Calculated properties

formula; symmetry; method; result; lab value
orthorhombic VPO4; #63; r²SCAN+rVV10; "maximum local magnetic moment 1.50 μB; magnetisation μ_0M 0.00 T; E(lowest non-FM order) − E(FM) -36 meV per magnetic atom"; ordered moment = 0.8 μB (for V, 2 K, neutron powder diffraction)
NaTl2MoF6; #225; hybrid DFT (HSE06); calculated E_g 2.9 eV; -